HSE06@PBE run on ordered Mg0.5Zn0.5O (space group R-3m), biaxially strained by -3% in the (0001) plane finished: computed VBM–CBM gap = 4.67 eV [lab value: Mg0.5Zn0.5O (alloy): band gap 4.5 eV (film)]
LDA run on Hf3ZrS6Se2 (space group Pm), biaxially strained by +1.5% in the (001) plane finished: computed VBM–CBM gap = 0.31 eV
rSCAN run on GeSi2C2Sn (space group Cm) finished: computed VBM–CBM gap = 0.00 eV
PBE run on tetragonal zirconia finished: computed VBM–CBM gap = 4.02 eV [lab value: band gap 5.8 eV (tetragonal)]
HSE06@PBE run on KCl (potassium chloride) finished: computed VBM–CBM gap = 6.55 eV [lab value: band gap 8.5 eV (NaCl type)]
rVV10 run on PbGeSe2 (space group P-6m2), using the CdGeSe2 cell parameters finished: computed VBM–CBM gap = 0.00 eV
AM05 run on TiPtSe2Te2 (space group P3m1), biaxially strained by +1.5% in the (0001) plane finished: computed VBM–CBM gap = 0.00 eV
PBE0 run on CdHgSe2 (space group P-4m2) finished: computed VBM–CBM gap = 1.03 eV
revPBE run on HfZr2N3 (space group P-3m1) finished: computed VBM–CBM gap = 0.00 eV
B3LYP run on Li3VO4 (lithium orthovanadate) (space group Pnma) finished: computed VBM–CBM gap = 5.79 eV [lab value: Li3VO4 (Pmn21): optical gap 3.87 eV (single crystal, UV-visible transmission edge)]
PBEsol run on CuIn2 (space group Amm2), at 1 GPa finished: computed VBM–CBM gap = 0.00 eV
PBEsol run on Cs2CuYBr6 (space group Fm-3m) finished: computed VBM–CBM gap = 2.25 eV
AM05 run on SnSi5Ge6 (space group C2), +3% uniaxial strain along [010], other dimensions held finished: computed VBM–CBM gap = 0.34 eV
LDA run on ordered Sn0.5Ge0.5O (space group P4/nmm), biaxially strained by +0.8% in the (001) plane finished: computed VBM–CBM gap = 0.59 eV
HSE03 run on AlSbO4 (aluminum antimonate) (space group P63mc) finished: computed VBM–CBM gap = 4.09 eV
LAK run on Rb2Pd3Se4 (space group Fddd), under uniaxial strain of -0.5% in the [010] direction finished: computed VBM–CBM gap = 1.18 eV